MnReRh4Al6 in I4/mmm was studied in PBEsol+SOC, where its total magnetic moment per atom equals 0.25 μ_B/atom.
LiMnBr4 in I-4 was studied in GGA-PBEsol, where its total magnetic moment per atom equals 0.00 μ_B/atom.
trigonal MoRuIrO₆ in P3m1 was studied in LDA, where its total magnetic moment per atom equals 0.20 μ_B/atom.
WHfTiO6 in P312 was studied in LDA, where its total magnetic moment per atom equals 0.14 μ_B/atom.
Within r²SCAN, Ba2SrRuS6 in I4/m is found to have a total magnetic moment per atom of 0.00 μ_B/atom.
Within LDA, tetragonal MnFeAl₄ in P4/mmm is found to have a total magnetic moment per atom of 0.15 μ_B/atom.
Fe3Ge in Pm-3m (+1.6% biaxial strain in the (001) plane) was studied in LAK, where its total magnetic moment per atom equals 2.01 μ_B/atom. When unstrained Fe3Ge (Pm-3m) is measured, the net moment is 1.65 μB/atom (by magnetisation measurements).
Within rVV10, tetragonal Pd₃CoAg₂ in P4/mmm is found to have a total magnetic moment per atom of 0.41 μ_B/atom.
monoclinic AcCuF₆ in C2/m was studied in LDA, where its total magnetic moment per atom equals 0.00 μ_B/atom.
Within r²SCAN, cubic Fe₇Pt in Im3̄m (constrained to the Fe₇Ni lattice) is found to have a total magnetic moment per atom of 2.42 μ_B/atom.
Within WC, tetragonal CoRh₂Pt in I4̄m2 is found to have a total magnetic moment per atom of 0.58 μ_B/atom.
MnFeTe2 in P-4m2 was studied in rVV10 (remark: doubtful: the cells may be in different spin or electronic states, so their differences needn't come from the stated change), where its total magnetic moment per atom equals 0.94 μ_B/atom.
Within r²SCAN, D019 WCo3 in P63/mmc (-1% biaxial strain in the (0001) plane) is found to have a total magnetic moment per atom of 0.44 μ_B/atom.
Within PBEsol+SOC, triclinic VCr₃Se₃S₃ in P1 (remark: not the ground state) is found to have a total magnetic moment per atom of 1.10 μ_B/atom.
Within r²SCAN+rVV10, orthorhombic CrAu₅ in Cmmm (constrained to the WAu₅ lattice) is found to have a total magnetic moment per atom of 0.71 μ_B/atom.
tetragonal VFe₄ in I4/mmm was studied in SCAN (remark: doubtful), where its total magnetic moment per atom equals 1.63 μ_B/atom.